Computed values

formula	space group	theory	remark	result	expt.
Zr3N4	#227	DFT (PBE)	-	crystallographic density Dx 5.70 g/cm^3; formation energy with respect to competing phases 37 meV/atom; E_coh per atom 7.17 eV per atom	Zr3N4 (cubic (c-Zr3N4), I-43d): density = 7.15 g/cm³
KYbPd2H6	#225	r2SCAN meta-GGA	-	crystallographic density Dx 6.93 g/cm^3; E_coh per atom 2.93 eV per atom; density of states at the Fermi level 0.361 per eV per atom	-
CaTa2O6	#162	DFT (PBE)	-	crystallographic density Dx 6.72 g/cm^3; formation energy with respect to competing phases 26 meV/atom; E_coh per atom 7.09 eV per atom	-
RbHfNF2	I4/mmm	DFT (PBE)	-	net spin moment 0.00 μB per atom	-
hexagonal ZnIn2S4	#164	r²SCAN+rVV10	-	heat of formation -0.76 eV per atom	-
RbCu3PdO6	#164	r2SCAN meta-GGA	-	heat of formation -0.80 eV per atom	-
TlCu(CO3)(OH)	#176	r²SCAN+rVV10	the magnetic order is undecided	net spin moment 0.12 μB per atom	-
ordered TlHg0.5Zn0.5F3	#148	PBEsol, harmonic	-	PBEsol frequency of the lowest zone-center optical mode (imaginary given as negative) 35 cm⁻¹; GGA-PBEsol frequency of the top Gamma-point phonon excluding the LO shift 454 cm⁻¹; PBEsol-calculated frequency of the lowest-lying cell-doubling phonon (negative for an unstable mode) 17 cm⁻¹; PBEsol frequency of the most unstable phonon mode (negative, or 0 if no mode is unstable) 0 cm⁻¹; highest phonon frequency calculated with PBEsol 454 cm⁻¹; ⟨ωph⟩ from PBEsol 151 cm⁻¹	-
Eu2SeF2	#164	DFT (PBE)	-	mean atomic volume 21.6 Å³ per atom	-
FeOsSi2	#225	r2SCAN meta-GGA	-	mean atomic volume 11.6 Å³ per atom	-
CsCl-type CsAu	-	HSE06 hybrid DFT	-	calculated band gap 1.17 eV	optical gap = 2.6 eV (optical absorption)
Tl2CdTe2	R-3m	r²SCAN+rVV10	-	heat of formation -0.34 eV per atom	-
MnCrOs2O5F3	#31	r2SCAN meta-GGA	-	G 71 GPa; Young's modulus 187 GPa	-
Hf2Co9Si8	P6/mmm	r2SCAN meta-GGA	the magnetic order is undecided	highest magnetic moment on any atom 0.08 μB; saturation magnetization 0.03 T; absolute spin polarisation at the Fermi level 38 %; magnetic energy difference ΔE = E_other − EFM (lowest-energy other order) 0.0 meV per magnetic atom	-
CsAgPdTe2	#10	r2SCAN meta-GGA	-	mean atomic volume 31.5 Å³ per atom	-
double perovskite Ba2YReO6	-	HSE06 hybrid DFT	-	HSE06 band gap 0.76 eV	-